Computed values

Calculations on CNNbTi (P4/mmm) with r2SCAN+D3(BJ) yield a volume of 10.3 Å^3/atom. With DFT (PBEsol), we obtain for TiTaNb2 (P4mm) a volume of 17.2 Å^3/atom. With DFT (PBEsol), we obtain for Mg2FeH6 (Fm-3m) a volume of 7.1 Å^3/atom. Experimentally, it has a volume of 7.38 Å³/atom (diffraction). Calculations on CdHgSe2 (P3m1) with DFT (PBEsol) yield a volume of 28.7 Å^3/atom. With PET-OMAD-S (machine-learned potential), we obtain for CaPt5 (P6/mmm) a volume of 17.8 Å^3/atom. With PET-MAD-S 1.6 (machine-learned potential), we obtain for HfVNbN3 (I4mm) a volume of 10.6 Å^3/atom. With r2SCAN meta-GGA, we obtain for c-BP (at 5 GPa) a volume of 11.3 Å^3/atom. Experiment gives BP (F-43m) at ambient pressure a volume of 11.68 Å³/atom (diffraction). Calculations on hexagonal-diamond Ge (P63/mmc) (at 1.5 GPa) with GFN1-xTB (tight binding) yield a volume of 23.9 Å^3/atom. Experiment gives Ge (Fd-3m) at ambient pressure a volume of 22.64 Å³/atom (298 K, diffraction). With DFT (PBE), we obtain for D022 NbPd3 (I4/mmm) a volume of 15.6 Å^3/atom. Experimentally, NbPd3 (I4/mmm) has a volume of 15.01 Å³/atom (diffraction). Calculations on BaSb2Sn2 (P-3m1) with DFT (PBEsol) yield a volume of 34.0 Å^3/atom. Calculations on L12 Ir3Ta with PET-OMAD-S (machine-learned potential) yield a volume of 14.6 Å^3/atom. Experimentally, it has a volume of 14.67 Å³/atom (diffraction). Calculations on beta1-Cu3Al (Fm-3m) (+0.8% biaxial strain in the (001) plane) with DFT (PBEsol) yield a volume of 12.0 Å^3/atom.